Computed values

crystal & space group & system & method & cell volume per atom [Å3/atom] & experiment \\
\hline
CsKCd2Cl4Br2 & I4/mmm, #139 & - & PBEsol & 29.3 & - \\
CsBrCl & C2/m, #12 & - & PET-MAD-S 1.6 (machine-learned potential) & 41.7 & - \\
Mg2NbPd3 & P4/mmm, #123 & - & MACE-MPA-0 (machine-learned potential) & 16.2 & - \\
Mg5S3Se2 & I-4m2, #119 & - & PET-OMat-S (machine-learned potential) & 24.6 & - \\
cubic BaFeO3 & Pm-3m & - & PBEsol & 11.8 & BaFeO3 (R3m): volume = 13.08 Å³/atom (293 K, diffraction) \\
LuZr3N4 & Cmmm, #65 & - & MACE-MPA-0 (machine-learned potential) & 12.3 & - \\
AgBC4N4 & P-43m, #215 & - & vdW-DF3-opt2 & 18.7 & - \\
Ga7Sb5As2 & R3m, #160 & at 1 GPa & PBE0+SOC & 26.6 & - \\
Cu5Mg & R32, #155 & - & HSE06 & 13.0 & - \\
GaAsTe2 & R-3m, #166 & - & PET-OMat-S (machine-learned potential) & 26.4 & - \\
SrSnV2O8 & P-3m1 & - & PBEsol & 15.3 & - \\
Zr4AsC2S & P-6m2, #187 & - & PBEsol & 15.5 & - \\
LuAlWO6 & P312, #149 & - & PET-OMAD-S+D3(BJ) (machine-learned potential) & 11.3 & - \\
TiNb3Pd8 & Immm & - & PET-MAD-S 1.6 (machine-learned potential) & 15.8 & - \\
Ba & Cmcm, #63 & - & r2SCAN & 64.5 & Ba (Im-3m): volume = 62.50 Å³/atom (5 K, diffraction) \\
B6P5N & P-62m & - & GFN1-xTB (tight binding) & 15.5 & - \\
MgZr3N & Pmmm, #47 & -3.6% biaxial strain in the (100) plane & HISS & 17.9 & - \\
A15 Mo3Sn & Pm-3n & - & N12 & 16.3 & - \\
BaNi & P63/mmc, #194 & - & HSE03 & 27.4 & - \\
α-TiPt & - & - & HSE06 & 15.3 & TiPt (Pm-3m): volume = 16.26 Å³/atom (diffraction) \\
LaRuGeN & P4/nmm, #129 & - & LDA & 16.6 & - \\
LaBiO2Se & I4mm, #107 & - & SCAN+rVV10 & 19.3 & - \\
MgGePAs & R3m, #160 & - & r²SCAN+SOC & 23.9 & - \\
high-pressure clinoenstatite (MgSiO3) & C2/c, #15 & - & HSE06 & 10.2 & MgSiO3 (Pbca): volume = 10.39 Å³/atom (diffraction) \\
Be2Si2PAs3 & C2, #5 & - & r²SCAN-L & 18.3 & - \\
Ba2SrSeO6 & Fm-3m, #225 & - & MS2 & 14.7 & - \\
Mo2GeSi3 & P4/nmm, #129 & - & r2SCAN & 13.8 & - \\
HgSc4As4Se & R3m & +3% uniaxial strain along [11-20] & SevenNet-l3i5 (machine-learned potential) & 29.2 & - \\
SnPbTi2O6 & I4mm, #107 & - & MACE-MPA-0+D3(BJ) (machine-learned potential) & 13.9 & - \\
CaScTaAu2 & I-4m2, #119 & - & OFR2 & 22.5 & - \\
monteponite (CdO) & - & -1.2% biaxial strain in the (001) plane & HISS & 12.7 & unstrained CdO (Fm-3m): volume = 12.94 Å³/atom (diffraction) \\
YCu4Al & F-43m, #216 & - & PET-MAD-S 1.6 (machine-learned potential) & 14.7 & - \\